Calculated properties

[DFT-PBEsol] Sc3NiCu2 (P4/mmm, no. 123): lowest zone-centre optic mode frequency (negative when imaginary) = 95.84 1/cm, phonon-limited basal-plane resistivity at 300 K = 18.59 uOhm cm, c-axis electron-phonon resistivity at 300 K = 25.84 uOhm cm, λe-ph = 0.418, mean free path of electrons at 300 K = 4.534 nm
[DFT-HSE06] Heusler ScCu2In: V/N = 16.4 A^3/atom [experiment: volume = 16.09 Å³/atom (diffraction)]